Crystal & Symmetry & System & Method & Remark & Result & expt. \\
\hline
HfTaAl$_{4}$ intermetallic & F-43m, no. 216 & - & PET-MAD-S 1.6 (machine-learned potential) & - & minimum optical phonon frequency ω$_{min}$ at the Γ point (imaginary modes negative) 121.8 cm-1 & - \\
2H-tungsten(IV) sulfide & P6$_{3}$/mmc, no. 194 & +1% [11-20] uniaxial strain & r2SCAN+D3(BJ) & - & mean atomic volume 18.1 Å³/atom & unstrained WS2 (P63/mmc): volume = 17.68 Å³/atom (diffraction) \\
SbRhF$_{6}$ & R-3, no. 148 & - & PBEsol & - & mean atomic volume 15.1 Å³/atom & - \\
TiAlCo4 & F-43m & - & MACE-MPA-0 (machine-learned potential) & - & mean atomic volume 12.1 Å³/atom & - \\
ordered Sc$_{0.75}$Al$_{0.25}$N & Pmmn, no. 59 & - & HSE06 & - & theoretical minimum vertical band gap 1.316 eV & - \\
carborundum (SiC) & Imm2, no. 44 & (100)-plane biaxial strain: +1.6% & r2SCAN & - & largest Si–ligand distance in the first coordination shell 1.950 Å; relative change in the (100) interplanar spacing -0.344 % & - \\
SrLaZn$_{3}$In intermetallic & P3m1, no. 156 & - & PBEsol & - & theoretical E$_{gap}$ 0.00 eV & - \\
PbSn4Te5 & C2/m & - & r2SCAN & - & minimum optical phonon frequency ω$_{min}$ at the Γ point (imaginary modes negative) -40.08 cm-1 & - \\
tantalum molybdenum sulfide (TaMoS$_{4}$) & P1, no. 1 & - & optB88-vdW & - & DOS within ~0.4 eV of E$_{F}$ 0.489 states/eV per atom & - \\
MgAg$_{6}$Al intermetallic & P-6m2, no. 187 & - & HSE06 & - & DOS within ~0.2 eV of E$_{F}$ 0.280 states/eV per atom & - \\
Cs$_{4}$Pt$_{2}$S$_{2}$TeSe & Cm, no. 8 & under 4 GPa pressure & WC & - & theoretical minimum vertical band gap 1.169 eV & - \\
Sc$_{2}$SbTe & P-6m2, no. 187 & - & rSCAN & - & DOS within ~0.2 eV of E$_{F}$ 0.461 states/eV per atom; mean magnitude of the group velocity on the Fermi surface 4.494 10⁵ m/s & - \\
TaTi2MoP4 & Pmm2 & - & PBEsol+SOC & - & total magnetic moment per atom 0.08 μB per atom & - \\
ordered Cs$_{0.5}$Na$_{0.5}$Cl & P4/nmm, no. 129 & - & MACE-MPA-0+D3(BJ) (machine-learned potential) & doubtful: the cell is unstable against strain in DFT & second-order elastic constant C$_{11}$ 13.23 GPa; second-order elastic constant C$_{12}$ 34.14 GPa; second-order elastic constant C$_{13}$ 6.53 GPa; second-order elastic constant C$_{33}$ 30.37 GPa; second-order elastic constant C$_{44}$ 3.40 GPa & - \\
AuSnSb2 & Cmmm & at 0.5 GPa & PET-OMat-S (machine-learned potential) & - & minimum optical phonon frequency ω$_{min}$ at the Γ point (imaginary modes negative) 52.43 cm-1 & - \\
magnesium cadmium zinc telluride (MgCd$_{2}$Zn$_{2}$Te$_{5}$) & R3m, no. 160 & - & r2SCAN & - & orientationally averaged effective hole mass (harmonic average) 0.299 m₀ & - \\
rubidium gold silver telluride (Rb$_{2}$AuAgTe$_{2}$) & C2/m, no. 12 & - & PET-OMAD-S (machine-learned potential) & - & G$_{Hill}$ 6.36 GPa; VRH Young's modulus 16.37 GPa; Poisson's ratio (Hill) 0.286; polycrystalline longitudinal sound velocity 2.046 km/s; v$_{t}$ (polycrystal) 1.119 km/s; Debye temperature Θ$_{D}$ from the average sound velocity 108.8 K & - \\
magnesium indium tin nitride (MgIn$_{2}$SnN$_{4}$) & I-42m, no. 121 & - & PBEsol & - & mean atomic volume 14.7 Å³/atom & - \\
YCuIn$_{3}$ intermetallic & I4mm, no. 107 & - & PBEsol & - & second-order elastic constant C$_{33}$ 119.4 GPa; second-order elastic constant C$_{44}$ 34.81 GPa; isotropically averaged Drude plasma energy 4.034 eV; Drude ħω_p (ab-plane component) 4.526 eV; c-axis Drude plasma frequency 2.803 eV; (ρλ)_avg over directions 26.33 10⁻¹⁶ Ω m² & - \\
ZrS2 & P63mc & -1.5% biaxial strain in the (0001) plane & rev-vdW-DF2 & - & energy relative to the unstrained structure 5.140 meV/atom; average in-plane stress (tensile positive) -2.451 GPa & - \\
CaCdAsH & P6$_{3}$mc, no. 186 & - & r2SCAN+D3(BJ) & - & static relative permittivity 15.0 & - \\
Ag$_{2}$HgGeS$_{4}$ & I-42m, no. 121 & (001)-plane biaxial strain: -2% & HSE06 & - & unit-cell parameter a 5.512 Å; lattice constant c 12.11 Å; D$_{calc}$ 5.569 g/cm³; mean nearest-neighbour (NN) spacing 2.352 Å; min. Ge–1NN distance 2.228 Å; largest Ge–ligand distance in the first coordination shell 2.228 Å & unstrained Ag2HgGeS4 (orthorhombic): density = 5.629 g/cm³ (X-ray density) \\
SrCaN4 & C2 & - & r2SCAN & - & E$_{f}$ -0.61 eV per atom & - \\
Ca$_{2}$MoSeO$_{8}$ & I-4, no. 82 & - & r2SCAN & - & mean atomic volume 12.7 Å³/atom & - \\